Simulation summary

According to DFT-r2SCAN, InIrO in P2₁/c has a mean atomic volume of 14 Å³/atom.

At the DFT-r2SCAN level, Pd3Pb2As in Cmc21 shows a modulus of rigidity of 31 GPa and a modulus of elasticity of 85 GPa.

According to r²SCAN+rVV10, γ-In2Se3 in P61 has a bulk elastic modulus of 28 GPa. Measurements on it find a bulk modulus of 28.2 GPa (powder, synchrotron X-ray diffraction to 3 GPa).

At the DFT-r2SCAN level, Ga₆B in C2/m shows a mean atomic volume of 17 Å³/atom.